DFT results

Experiment gives C13H12Cl2N2OZn (P-1) at ambient pressure a volume of 11.85 Å³/atom (293 K, diffraction). With HSE06+D3, we obtain for C13H12Cl2N2OZn (P-1) (at 2 GPa) a volume of 10.1 Å³/atom.

Measurements on Fe3Se4 (C2/m) find a formation enthalpy of -50.7 kcal/mol (298 K). Calculations on Fe3Se4 (Fd-3m, #227) with SevenNet-0 (machine-learned potential) (remark: not the ground state) yield an energy of formation of -0.21 eV/atom.

With HSE06, we obtain for ZrYNO2 (I212121, #24) (at 4 GPa) a lattice constant a of 5.614 Å, a lattice constant b of 5.732 Å, a lattice constant c of 8.043 Å, a density of 5.803 g/cm³, a mean distance to the nearest neighbour of 2.129 Å and a shortest distance from N to its first shell of neighbours of 2.047 Å.

Calculations on TiPt2S3Se3 (P3m1) (-0.8% biaxial strain in the (0001) plane) with SOGGA yield a density of states within about 0.2 eV of the Fermi level of 0.127 states/eV per atom.